DFT results

[r2SCAN+U] NaMnCl4 [Fdd2]: V/N = 24 Å3/atom
[HSEsol] B2 Cu1 P1 S6 [#5]: V/N = 16 Å3/atom
[r²SCAN] lanthanum ruthenium germanide (LaRu₂Ge₂) [#139]: V/N = 19 Å3/atom
[r2SCAN+U+rVV10] ramsdellite manganese dioxide: V/N = 10 Å3/atom; vs observed: volume = 9.87 Å³/atom (diffraction)
[r2SCAN+rVV10] I3 O13 Tl1 V2 [#46]: V/N = 15 Å3/atom; vs observed: volume = 15.23 Å³/atom (293 K, diffraction)
[r2SCAN+U] Cl2 F4 Fe1 Na2 [#12]: V/N = 16 Å3/atom
[r²SCAN] zirconium titanium oxide (Zr₅TiO₂) [#25]: V/N = 17 Å3/atom
[GGA-PBE] barium lanthanum tantalum oxide (Ba₂LaTaO₆) [#12]: V/N = 16 Å3/atom
[GGA-PBE] titanium aluminum silicide (TiAl₂Si) [#119]: V/N = 15 Å3/atom
[r²SCAN] Ge3 Pt3 Si2 Y2 [#5]: V/N = 18 Å3/atom
[r2SCAN+rVV10] double perovskite Cs2BiInBr6 [Fm-3m]: V/N = 40 Å3/atom
[r2SCANh] barium aluminum telluride (BaAl₂Te₄) [#125]: V/N = 36 Å3/atom; vs observed: volume = 34.77 Å³/atom (diffraction)
[r²SCAN] intermetallic Zr₂Fe₃Ni [#166]: V/N = 15 Å3/atom
[r²SCAN] sodium iron selenide (Na₂FeSe₂) [#72]: V/N = 23 Å3/atom
[r²SCAN] intermetallic CaHgPb [#186]: V/N = 28 Å3/atom; vs observed: CaHgPb (P63/mmc): volume = 25.62 Å³/atom (diffraction)
[GGA-PBE] CsAgBr2 [Cmcm]: V/N = 36 Å3/atom; vs observed: volume = 33.86 Å³/atom (diffraction)
[r2SCAN+rVV10] NaSnP [P63mc]: V/N = 25 Å3/atom
[r2SCAN+U] Ba4FeO5 [Immm]: V/N = 19 Å3/atom
[r2SCAN+U+rVV10] cobalt vanadium oxide (CoVO₄) [#109]: V/N = 9 Å3/atom
[r²SCAN] intermetallic HfZn₃Ga₂ [#123]: V/N = 16 Å3/atom
[r²SCAN] cesium tetrafluoroborate [#62]: V/N = 18 Å3/atom; vs observed: volume = 18.14 Å³/atom (diffraction)
[r2SCAN+rVV10] As7 K4 Li3 O42 Te7 [#149]: V/N = 13 Å3/atom
[r²SCAN] intermetallic Pt₃Ag [#139]: V/N = 16 Å3/atom; vs observed: Pt3Ag (Pm-3m): volume = 14.83 Å³/atom (diffraction)
[r²SCAN] barium cobalt sulfide (Ba₃CoS₅) [#140]: V/N = 27 Å3/atom